Computed values

crystal & space group & system & functional & remark & result & expt. \\
\hline
ScZr$_4$N$_4$ & I4/m & oxygen atom occupying a nitrogen lattice site, 1 out of 16 & HSE06 & - & N(E) within ~0.4 eV of E$_F$ 0.304 states/eV per atom & - \\
NpB$_2$C & R-3m & - & r2SCAN & - & N(E) within ~0.4 eV of E$_F$ 0.530 states/eV per atom; spin polarization near the Fermi level 58.10 %; highest spin magnetic moment among all atomic sites 3.352 μB & ordered moment 0.3 μB (for Np, 4 K, 237Np Mössbauer spectroscopy) \\
Y$_3$In$_4$ & R-3 & - & mBEEF & - & N(E) within ~0.4 eV of E$_F$ 0.624 states/eV per atom & - \\
LaScAl4 & F-43m & - & HSE06 & - & N(E) within ~0.4 eV of E$_F$ 0.466 states/eV per atom & - \\
Ti$_3$Pd$_5$ & P4/mmm & cadmium atom occupying a palladium lattice site (next to 5 Pd and 5 Ti), 10% Cd doping & HSE06 & - & N(E) within ~0.4 eV of E$_F$ 0.459 states/eV per atom & - \\
ZrTi$_5$NbBi & Amm2 & - & PBEsol & - & N(E) within ~0.4 eV of E$_F$ 1.222 states/eV per atom; G$_{VRH}$ 39.61 GPa; polycrystalline Young's modulus (Hill) 106.4 GPa; maximum zone-centre phonon frequency ω$_{max}$ of the modelled cell 255.2 cm-1; Poisson's ratio (Hill) 0.343; polycrystalline longitudinal sound velocity 4.792 km/s & - \\
Cr$_{23}$C$_6$ & Fm-3m & - & LDA (VWN) & - & N(E) within ~0.4 eV of E$_F$ 0.861 states/eV per atom & - \\
xifengite (Fe$_5$Si$_3$) & - & molybdenum atom occupying an iron lattice site (15-fold site), 1 out of 20 & r2SCAN & doubtful: the cells may differ in a second way, such as a distortion that only some of them made, so their differences needn't come from the stated change & N(E) within ~0.4 eV of E$_F$ 0.549 states/eV per atom; spin polarization near the Fermi level -46.78 %; net magnetic moment of the simulation cell (spin only) 38.04 μB; highest spin magnetic moment among all atomic sites 2.900 μB & - \\